Computed values

Within HSE, delta-WC (+2.4% strain along [0001], no Poisson relaxation) is found to have a calculated band gap of 0.00 eV. Experimentally, unstrained WC (P-6m2) has a band gap of 0 eV (a metal, no gap). Within DD-RSH-CAM, Cs2RbGaF6 (No. 225) is found to have a calculated band gap of 12.55 eV. Within TPSS, Ag2GaAlS4 (No. 82) (remark: doubtful: it includes the strain energy of another functional's geometry) is found to have a formation energy of -0.61 eV/atom. SnSi2Ge3 (No. 44) was studied in sX-LDA, where its calculated smallest direct gap equals 0.730 eV. InGa2BSb4 (R3m) was studied in HISS, where its calculated band gap equals 0.00 eV. Within HSE, BaS2 (No. 71) (+3.6% biaxial strain parallel to (010), zero out-of-plane strain) is found to have a lowest optical phonon at the zone centre (negative if imaginary) of 87.73 cm⁻¹. Ca4N4SeS (No. 5) was studied in PBEsol+D3(BJ), where its density of states within about 0.4 eV of the Fermi level equals 0.497 states/eV per atom and its energy of mixing from Ca2N2S and Ca2N2Se in the C2/c structure equals 3.468 meV/atom. Within HSE06+BSE, ScGaAl2N4 (No. 156) (+1% strain along [0001], no Poisson relaxation) is found to have a binding energy of the lowest direct exciton of 0.308 eV, an energy of the lowest bright exciton of 3.912 eV and a refractive index at 589 nm with excitons of 2.423. IrIn6 (No. 123) (ε_biax = +1.5% in the (110) plane) was studied in HSE, where its calculated band gap equals 0.00 eV. TaNbN2 (No. 174) (same cell size and shape as TaWN2) was studied in r²SCAN, where its density of states within about 0.4 eV of the Fermi level equals 0.143 states/eV per atom. MgZr3N (No. 221) was studied in N12, where its volume equals 17.9 Å³/atom. Within r²SCAN, TaAl (P21/m) is found to have a transverse speed of sound in a polycrystal of 2.455 km/s and an elastic Debye temperature of 321.6 K. Co2Cd2Ge (No. 164) was studied in rMS-RPBEl, where its formation energy equals 0.10 eV/atom. Within GGA-PBEsol, chalcostibite CuSbS2 (ε_biax = -0.5% in the (001) plane) is found to have a lowest optical phonon at the zone centre (negative if imaginary) of 30.56 cm⁻¹, a mean lattice thermal conductivity at 300 K of 3.277 W/(m K) and a mean lattice thermal conductivity at 300 K with a single isotope of each element of 3.289 W/(m K). When unstrained CuSbS2 (Pnma) is measured, the thermal conductivity is 1.5 W/(m K) (300 K). Ti2Sn3S7Se3 (No. 156) was studied in SCAN+rVV10, where its hole mass (harmonic mean over directions) equals 0.242 m_e. Within r²SCAN+D3(BJ), InAlTe3 (No. 12) is found to have a formation energy of -0.39 eV/atom. MgCdZn2Se4 (No. 156) was studied in PET-OMat-S+D3(BJ) (machine-learned potential), where its volume equals 24.9 Å³/atom. Within LDA, LaTi2Ga2 (No. 139) (remark: doubtful: it includes the strain energy of another functional's geometry) is found to have a formation energy of -0.34 eV/atom. Within PBEsol+U, SrVO2 (No. 12) is found to have a magnetic moment of 0.00 μB/atom. Sn2TeSe6 (No. 162) was studied in PET-OMat-S+D3(BJ) (machine-learned potential), where its elastic constant C44 equals 9.69 GPa, its highest zone-centre vibration of the computed cell equals 237.8 cm⁻¹ and its Poisson's ratio (Hill average) equals 0.292. Within PET-MAD-S 1.6+D3(BJ) (machine-learned potential), NaScSeTe (No. 160) is found to have a shear modulus (Hill average) of 29.28 GPa, a Young's modulus (Hill average) of 71.18 GPa, an elastic constant C11 of 93.53 GPa, an elastic constant C12 of 21.99 GPa, an elastic constant C13 of 21.61 GPa and an elastic constant C33 of 63.46 GPa. Within r²SCAN, NaLiAu2F8 (No. 12) is found to have a calculated smallest direct gap of 2.695 eV. Within MACE-MPA-0 (machine-learned potential), MgLaNi2P2 (No. 164) (ε_biax = -1% in the (11-20) plane) (remark: without LO-TO splitting) is found to have a highest zone-center phonon of 306 cm-1. L10 FePt (No. 123) (same cell size and shape as RuPt) was studied in r²SCAN, where its magnetic moment equals 1.76 μB/atom. In experiments on unstrained FePt (P4/mmm), the net moment is 1.7 μB/atom.